Calculated properties

Experiment gives NbGa3 (I4/mmm) a volume of 15.65 Å³/atom (293 K, diffraction). optB88-vdW gives intermetallic NbGa$_{3}$ (space group No. 139) a volume of 16 A^3/atom.
DFT-LDA predicts that BaCa$_{2}$Sb$_{2}$ (barium calcium antimonide) (space group No. 164) has a computed lowest direct bandgap of 1.548 eV.
DFT-LDA predicts that BaCd$_{3}$F$_{8}$ (barium cadmium fluoride) (space group No. 221) has a Debye characteristic temperature from elastic data of 286.1 K.
DFT (PBEsol) predicts that D022 HfAl3 (space group I4/mmm) (remark: doubtful) has a ρ$_{c}$ (phonon-limited, 300 K) of 10.33 μΩ-cm.
r2SCAN meta-GGA gives HfZrN2 (space group P-6m2) a softest optical mode frequency at q = 0 (negative if unstable) of 151.0 cm-1, a phonon-limited in-plane resistivity ρ$_{ab}$ at room temperature of 37.62 μΩ-cm, a ρ$_{c}$ (phonon-limited, 300 K) of 10.23 μΩ-cm, a λ of 0.421 and a conduction-electron mean free path at room temperature of 7.784 nm.
Measurements on unstrained CdTe (cubic, F-43m) find a band gap of 1.44 eV (direct). GW (G0W0@PBEsol) predicts that zinc-blende CdTe (space group No. 216) ((001) in-plane biaxial strain of +2%) has a computed lowest direct bandgap of 1.177 eV.
PBEsol+D3 predicts that cristobalite-type BPO$_{4}$ (space group No. 82) ((110) in-plane biaxial strain of +1.5%) has a computed lowest direct bandgap of 7.839 eV.
When PbTe (Fm-3m) is measured, the Poisson's ratio is 0.28 (rock salt, ultrasonic sound velocity), the longitudinal speed of sound is 2900 m/s (NaCl type), the transverse speed of sound is 1610 m/s (rock-salt, ultrasonic) and the Debye temperature is 125 K (cubic, single crystal). DFT (PBEsol) predicts that rock-salt PbTe (space group Fm-3m) has a Hill-averaged Poisson ratio of 0.248, a longitudinal sound velocity v$_{l}$ (polycrystalline) of 3.130 km/s, a v$_{t}$ (polycrystal) of 1.812 km/s and a Debye characteristic temperature from elastic data of 185.9 K.